Computed values

compound  symmetry  method  remark  result  experimental value
CuNi2Zn  Fm-3m  WC  -  mean Fermi velocity 5.995 10⁵ m/s  -
rock salt holmium bismuthide  -  DFT (PBEsol)  -  mean Fermi velocity 1.168 10⁵ m/s; largest spin moment on one atom 3.617 μB  ordered moment 10.3 μB (for Ho, give or take 0.6, at a low temperature, by neutron diffraction, on a single crystal)
NiO  Fm-3m  DFT (PBEsol)  not the ground state; doubtful  mean Fermi velocity 3.633 10⁵ m/s  -
Heusler Co2FeGe  Fm-3m  DFT (PBE)  -  mean Fermi velocity 2.626 10⁵ m/s; largest spin moment on one atom 2.860 μB  -
L11 CuNi  -  DFT (PBEsol)  -  mean Fermi velocity 3.299 10⁵ m/s  -
Cu3Au-type CdPt3  -  DFT (LDA)  doubtful  mean Fermi velocity 3.904 10⁵ m/s  -
L11 CuPt  R-3m  PW91  -  mean Fermi velocity 7.439 10⁵ m/s  -
titanium monosilicide (TiSi)  Cmmm  BLYP  doubtful  mean Fermi velocity 4.388 10⁵ m/s  -
GaInNSb  R3m  DFT (LDA)  doubtful  mean Fermi velocity 4.127 10⁵ m/s  -
HfN2Zr  P-6m2  DFT (PBE)  doubtful  mean Fermi velocity 4.610 10⁵ m/s  -
Ti2SiGe  P-6m2  DFT (r2SCAN)  -  mean Fermi velocity 3.817 10⁵ m/s  -
Mg2PdZn  P4/mmm  DFT (PBE)  doubtful  mean Fermi velocity 9.415 10⁵ m/s  -
AgAuPt2  C2/m  DFT (PBEsol)  doubtful  mean Fermi velocity 6.282 10⁵ m/s  -
AlInNSb  P3m1  DFT (PBE)  doubtful  mean Fermi velocity 3.994 10⁵ m/s  -
barium monosilicide (BaSi)  Cmcm  revPBE+D3(BJ)  doubtful  mean Fermi velocity 2.750 10⁵ m/s  -
silver gallium oxide (AgGaO2)  P3m1  DFT (PBE)  -  mean Fermi velocity 1.324 10⁵ m/s  -
Mo2Nb  P-3m1  rVV10  doubtful  mean Fermi velocity 7.390 10⁵ m/s  -
Co2FeAl  Fm-3m  DFT (PBEsol)  -  mean Fermi velocity 5.974 10⁵ m/s; largest spin moment on one atom 2.689 μB  CoFe0.5Al0.5 (Pm-3m): ordered moment 2.68 μB (film, 10 nm, for Fe, 300 K, XMCD sum rules)
AsGaInN  R3m  DFT (PBE)  doubtful  mean Fermi velocity 3.675 10⁵ m/s  -
InGaSb2  Cm  DFT (PBEsol)  doubtful  mean Fermi velocity 8.873 10⁵ m/s  -
CaCd3  Pm-3m  DFT (PBE)  doubtful  mean Fermi velocity 8.026 10⁵ m/s  -
AuCu3-type LaPb3  -  RPBE  doubtful  mean Fermi velocity 4.956 10⁵ m/s  -
NaCl-type cadmium selenide  -  DFT (PBEsol)  -  mean Fermi velocity 4.428 10⁵ m/s  -
CdCoTe2  R3m  DFT (PBEsol)  not the ground state; doubtful  mean Fermi velocity 2.829 10⁵ m/s; spin polarisation near the Fermi level -34.91 %  -